How well do first-principles methods describe Fe3Cr2Si3O12 garnet?

Volume. In the lab it is 9.93 Å³/atom (diffraction). Calculations give 9.99 Å³/atom with r2SCAN+U.